DFT results

Calculations on KScSe2 (R-3m) with HSE06 yield a calculated E_gap of 2.3 eV. Calculations on LiCa2NiN2 (Pmmm) with r2SCAN yield an E_form of -0.8 eV atom⁻¹. Calculations on α-tin monosulfide with r²SCAN+rVV10 yield a volume of 24 Å^3/atom. In experiments on it, the volume is 24.31 Å³/atom (diffraction). With r2SCAN, we obtain for Li2HPO4 (P21) (remark: without LO-TO splitting) a maximum zone-center phonon frequency (no LO-TO splitting) of 3051 cm^-1.